Calculations on a neutral H_i center in GaMnInF6 (P312) (27 atoms/cell) with HSE06 hybrid DFT yield a calculated width of the largest electronic gap close to EF of 2.312 eV, a calculated highest occupied to lowest unoccupied eigenvalue gap of 1.292 eV, a total spin magnetic moment of the cell of 14 μB and a maximum spin magnetic moment on a single atom of 4.649 μB.
With HSE06 hybrid DFT, we obtain for Cu substituting for Mn in MnAlF5 (Cmcm) (1 in 6) a calculated width of the largest electronic gap close to EF of 3.054 eV, a calculated highest occupied to lowest unoccupied eigenvalue gap of 2.575 eV, a total spin magnetic moment of the cell of 26 μB and a maximum spin magnetic moment on a single atom of 4.396 μB.
With r2SCAN meta-GGA, we obtain for an In_Ti center in TiAg2BaF8 (P2/m) (1 of 4 replaced) a calculated width of the largest electronic gap close to EF of 2.200 eV and a calculated highest occupied to lowest unoccupied eigenvalue gap of 0.000 eV.
Calculations on MgCa2PAs (Cmc2_1) with PBEsol+D3 yield a calculated width of the largest electronic gap close to EF of 1.263 eV and a calculated highest occupied to lowest unoccupied eigenvalue gap of 1.263 eV.
Calculations on a H_F center (next to 2 Ni and 1 Zn) in ZnNi2SrF8 (Cmmm) (1 of 32 replaced) with DSH yield a calculated width of the largest electronic gap close to EF of 8.538 eV, a calculated highest occupied to lowest unoccupied eigenvalue gap of 8.538 eV, a total spin magnetic moment of the cell of 16 μB and a maximum spin magnetic moment on a single atom of 1.879 μB.
With vdW-DF, we obtain for Ca4PAsBr2 (P2/m) a calculated width of the largest electronic gap close to EF of 1.688 eV and a calculated highest occupied to lowest unoccupied eigenvalue gap of 1.688 eV.
Calculations on an atomically thin sheet of Sc2Se3 with GW (G₀W₀@PBEsol) yield a calculated width of the largest electronic gap close to EF of 2.883 eV and a calculated highest occupied to lowest unoccupied eigenvalue gap of 2.883 eV.
Calculations on N substituting for C (site 6 of 6) in Si2C3 (Cm) (1 in 30) with r2SCAN meta-GGA (remark: doubtful: the cell isn't fully relaxed) yield a calculated width of the largest electronic gap close to EF of 0.696 eV and a calculated highest occupied to lowest unoccupied eigenvalue gap of 0.696 eV.
Calculations on a Cl_S center in Y2SSe2 (Cmcm) (1 of 6 replaced) with r2SCAN meta-GGA yield a calculated width of the largest electronic gap close to EF of 0.889 eV and a calculated highest occupied to lowest unoccupied eigenvalue gap of 0.000 eV.
With HSE06 hybrid DFT, we obtain for Bi substituting for Sn in Sn2WMo2S10 (P1) (1 in 4) a calculated width of the largest electronic gap close to EF of 0.343 eV and a calculated highest occupied to lowest unoccupied eigenvalue gap of 0.000 eV.
In experiments on undoped MgTe (zincblende, F-43m), the band gap is 3.4 eV (direct, low temperature). Calculations on an As_Te center in MgTe (F-43m) (1 of 16 replaced) with DFT-LDA yield a calculated width of the largest electronic gap close to EF of 2.238 eV and a calculated highest occupied to lowest unoccupied eigenvalue gap of 0.000 eV.
Calculations on a neutral V_P center in B4PAs2Sb (Pmm2) (32 atoms/cell) with HSE06 hybrid DFT yield a calculated width of the largest electronic gap close to EF of 0.357 eV and a calculated highest occupied to lowest unoccupied eigenvalue gap of 0.000 eV.
Calculations on a Ta_Os center in OsRb2F2Br4 (C2/m) (1 of 4 replaced) with r2SCAN+D3(BJ)-ATM yield a calculated width of the largest electronic gap close to EF of 0.915 eV and a calculated highest occupied to lowest unoccupied eigenvalue gap of 0.049 eV.
With HSE06 hybrid DFT, we obtain for LiTaF6 (R-3) a calculated width of the largest electronic gap close to EF of 8.485 eV and a calculated highest occupied to lowest unoccupied eigenvalue gap of 8.485 eV.
Experiment gives undoped MgBaF4 (Cmc21) an optical gap of 9.5 eV (absorption onset from transmission and excitation spectra). With N12-SX, we obtain for a Cl_F center (site 3 of 4) in MgBaF4 (Cmc2_1) (doped with 12.5% chlorine) a calculated width of the largest electronic gap close to EF of 7.473 eV and a calculated highest occupied to lowest unoccupied eigenvalue gap of 7.473 eV.
With HSE06 hybrid DFT, we obtain for a Ga_Zn center (site 2 of 2) in Zn3MnTe4 (P-42m) (1 of 12 replaced) a calculated width of the largest electronic gap close to EF of 1.223 eV and a calculated highest occupied to lowest unoccupied eigenvalue gap of 0.000 eV.
With DFT (PBEsol), we obtain for an In_W center in WSrO4 (C2/c) (1 of 4 replaced) (remark: doubtful: it relaxed to a cell whose proportions differ from the given one's by over 8%) a calculated width of the largest electronic gap close to EF of 3.198 eV and a calculated highest occupied to lowest unoccupied eigenvalue gap of 0.132 eV.
With WC, we obtain for Ga5NbSe9 (P1) (two widely spaced dopants) (remark: doubtful) a calculated width of the largest electronic gap close to EF of 0.597 eV.
With HSE06 hybrid DFT, we obtain for Te substituting for Sb (site 2 of 6) in In3Ga5Sb8 (Pmm2) (1 in 16) a calculated width of the largest electronic gap close to EF of 0.232 eV and a calculated highest occupied to lowest unoccupied eigenvalue gap of 0.000 eV.
With r2SCAN+D3(BJ), we obtain for Al3GaSb4 (I-42m) a calculated width of the largest electronic gap close to EF of 1.109 eV and a calculated highest occupied to lowest unoccupied eigenvalue gap of 1.109 eV.
With AM05, we obtain for RbICl (P-1) a calculated width of the largest electronic gap close to EF of 1.972 eV and a calculated highest occupied to lowest unoccupied eigenvalue gap of 1.972 eV.
With DD-RSH-CAM, we obtain for a neutral O_i center in SrPO3F (P2_1/c) (24 atoms/cell) a calculated width of the largest electronic gap close to EF of 10.15 eV and a calculated highest occupied to lowest unoccupied eigenvalue gap of 10.15 eV.
Calculations on InSc3Y2N6 (Pm) with DFT-LDA yield a calculated width of the largest electronic gap close to EF of 0.336 eV and a calculated highest occupied to lowest unoccupied eigenvalue gap of 0.336 eV.
With DFT (PBEsol), we obtain for Al2PAs (P-4m2) a calculated width of the largest electronic gap close to EF of 1.317 eV and a calculated highest occupied to lowest unoccupied eigenvalue gap of 1.317 eV.